Ir2CoNiSi2 (P3m1) by PBEsol+DMFT → largest lasting moment of a d shell in the paramagnet 0.230 μB, largest instantaneous moment of a d shell 1.411 μB, mass enhancement of the quasiparticles 1.337
orthorhombic SnMg2K2Rb2Si (Amm2), cell parameters taken from Rb2K2Cd2SnSi by HSE → theoretical smallest direct gap 0.812 eV
CaAu4Bi4 (I4/m) by r²SCAN → theoretical band gap 0.0 eV
monoclinic C2H8N4O3 (P21/c), under an applied pressure of 2 GPa by r²SCAN+D3(BJ) (remark: without LO-TO splitting) → highest zone-center phonon 3528 cm-1
monoclinic HgCu2SiSeS2Te (Cm) by HISS+SOC → theoretical band gap 1.5 eV
rhombohedral Zn6MgTe7 (R3m), +2.25% biaxial (11-20) strain at constant perpendicular cell length by GGA-PBEsol → theoretical band gap 1.0 eV
MgCu2SiS2TeSe (Cc) by TM → density of states within about 0.4 eV of the Fermi level 0.393 states/eV per atom
C12H24MnN6O2S4 (P21/c) by r²SCAN+D3(BJ) → volume 10 Å³/atom [experimental value: volume 10.80 Å³/atom (200 K, diffraction)]
C4H20B4I2N2O6 (P-1), at 3 GPa by rVV10 → theoretical band gap 2.9 eV
tetragonal PdScLiGe (P4/nmm) by DFT-LDA (remark: doubtful) → density of states within about 0.4 eV of the Fermi level 0.482 states/eV per atom
tetragonal Pd6ZrLa (P4/mmm), uniaxial [100] strain of +0.75% by GGA-PBEsol → theoretical band gap 0.0 eV
trigonal HfTa2SiC4 (P3m1) by r²SCAN → elastic constant C33 203.9 GPa, elastic constant C44 70.00 GPa, Poisson's ratio (Hill average) 0.360, longitudinal speed of sound in a polycrystal 5.349 km/s, transverse speed of sound in a polycrystal 2.501 km/s, elastic Debye temperature 351.7 K
tetragonal Cd3Be2SSe4 (I-4m2), +3% equibiaxial strain in (001) by HSE → theoretical band gap 2.1 eV
Pb4Hg2Se5Te (P-3m1) by GGA-PBEsol → formation energy -0.4 eV/atom
2H-copper(I) gallium oxide by MACE-MPA-0 (machine-learned potential) (remark: without LO-TO splitting) → highest zone-center phonon 663 cm-1 [experimental value: CuGaO2 (rhombohedral delafossite, R-3m): highest zone-centre phonon 729 cm⁻¹ (Raman spectroscopy)]
Ti2Mo8AlNi (P-1), at 9 GPa by GGA-PBEsol → density of states within about 0.4 eV of the Fermi level 0.936 states/eV per atom
AgIn6Sn (P4/mmm) by MACE-MPA-0 (machine-learned potential) → lowest optical phonon at the zone centre (negative if imaginary) 13.99 cm⁻¹
orthorhombic GaFeMo (Imm2), ferromagnetic alignment by HSE (remark: doubtful: it relaxed to a cell whose proportions differ from the given one's by over 8%) → density of states within about 0.4 eV of the Fermi level 0.430 states/eV per atom, spin polarisation near the Fermi level -29.77 %, largest spin moment on one atom 3.074 μB
MgSnF6 (Fm-3m) by r²SCAN → density 3.503 g/cm³, mean distance to the nearest neighbour 1.965 Å, lattice constant a 7.869 Å, mean distance from the Sn site to its 6 nearest neighbours 1.970 Å
Fe2CoGe (F-43m) by r²SCAN → magnetic moment 1.5 μB/atom [experimental value: saturation moment per atom 1.25 μB (polycrystal, 5 K, SQUID magnetometry at 5 T)]
orthorhombic WCa2SrN4 (Pmn21) by vdW-DF-cx → formation energy -1.2 eV/atom
TaTiCo3Cu (R3m), +0.8% uniaxial strain along [0001] by HISS+SOC → density of states within about 0.2 eV of the Fermi level 0.555 states/eV per atom, energy relative to the unstrained cell 0.739 meV/atom, uniaxial stress, positive in tension 2.373 GPa
cubic LiNiMg2 (Fm-3m) by DFT-LDA → formation energy -0.1 eV/atom
monoclinic Mo4W2Nb (C2/m), under an applied pressure of 12 GPa by CHGNet 0.3.0 (machine-learned potential) → volume 16 Å³/atom
Pb5HgSSe5 (R3) by PET-MAD-S 1.6 (machine-learned potential) → formation energy -0.5 eV/atom
orthorhombic Cu3Pt2Co (Pmmm) by GGA-PBEsol → longitudinal speed of sound in a polycrystal 4.765 km/s, transverse speed of sound in a polycrystal 2.385 km/s, elastic Debye temperature 342.7 K
hexagonal Al3ReZr3Si2 (P-62m), uniaxial [0001] strain of +2% by r²SCAN → mean transverse strain -0.602 %
orthorhombic C3H5N3O8 (Cmc21), -1.5% equibiaxial strain in (001) by r²SCAN+D3(BJ) → longest distance from C to its first shell of neighbours 1.087 Å, strain normal to the (001) plane 1.252 %
trigonal TaMoTiC3 (P3m1), -3% strain along the [0001] axis, no transverse cell relaxation by GGA-PBEsol → density of states within about 0.2 eV of the Fermi level 0.380 states/eV per atom, energy relative to the unstrained cell 16.94 meV/atom, uniaxial stress, positive in tension -17.39 GPa
orthorhombic NiMn5 (Amm2) by r²SCAN-L → density of states within about 0.2 eV of the Fermi level 1.328 states/eV per atom
orthorhombic PtCo5NbTi (Pmm2) by r²SCAN → lattice constant a 3.607 Å, lattice constant b 3.660 Å, lattice constant c 7.312 Å, density 10.85 g/cm³, mean distance to the nearest neighbour 2.523 Å
monoclinic Ni7Ru3 (C2/m) by HSE → density of states within about 0.2 eV of the Fermi level 0.312 states/eV per atom, spin polarisation near the Fermi level -8.40 %, largest spin moment on one atom 2.086 μB